DFT results

[DFT (PBE)] In1 N5 Sc2 Y2 (C2/m, monoclinic): mean atomic volume = 13 Å³/atom
[DFT (PBE)] hafnium orthosilicate (C2, monoclinic): mass density = 3.155 g/cm3, avg. NN distance rNN = 1.716 Å, cell parameter a = 5.876 Å, lattice parameter b = 10.18 Å, c lattice constant = 9.524 Å, interaxial angle β in the conventional cell = 90.00 deg [experimental value: HfSiO4 (hafnon, zircon type, I41/amd): density = 7 g/cm³]
[LAK] ordered Ba0.5Sr0.5ZrO3 (P4/mmm, tetragonal), +0.75% isotropic strain within the (001) plane: computed minimum direct band gap = 4.144 eV
[DFT (PBE)] fluorite-type stannic oxide: ΔEf = -1.2 eV/atom [experimental value: SnO2 (P42/mnm): formation enthalpy = -577.6 kJ/mol (298 K)]
[r2SCAN meta-GGA] Ni1 Ru1 (P4/mmm, tetragonal) (remark: without LO-TO splitting): ω_max(Γ) = 236 cm-1
[LAK] Co1 Ni1 Ru1 Si6 (Imm2, orthorhombic): electronic density of states near the Fermi level (within about 0.2 eV) = 0.303 states/eV per atom
[PET-OMAD-S (machine-learned potential)] ordered Mg0.4Cd0.2Zn0.4O (R3m, rhombohedral), uniaxial strain ∥ [0001]: +1.5%: energy difference ΔE with respect to the unstrained lattice = 1.407 meV/atom, σ_uniaxial (tensile > 0) = 2.490 GPa
[HSE06@PBE] strontium magnesium tungstate (Fm-3m, cubic), +3.6% isotropic strain within the (001) plane: computed minimum direct band gap = 4.568 eV [experimental value: unstrained Sr2MgWO6 (I4/m): optical gap = 3.6 eV (at room temperature, from the onset of optical absorption)]
[DFT (PBE)] PtPdSi (F-43m), -3% uniaxial strain along [001] (remark: without LO-TO splitting): ω_max(Γ) = 319 cm-1
[SevenNet-l3i5 (machine-learned potential)] HfTa3O8 (Immm) (remark: without LO-TO splitting): ω_max(Γ) = 658 cm-1
[DFT (PBE)] ordered Mg0.5Cd0.5GeO3 (R3, rhombohedral): computed band gap Eg = 2.3 eV
[DFT (PBEsol)] C1 Hf1 N1 Nb1 (R3m, rhombohedral), using the HfWCN cell parameters: electronic density of states near the Fermi level (within about 0.2 eV) = 0.313 states/eV per atom, average Fermi velocity = 7.081 10⁵ m/s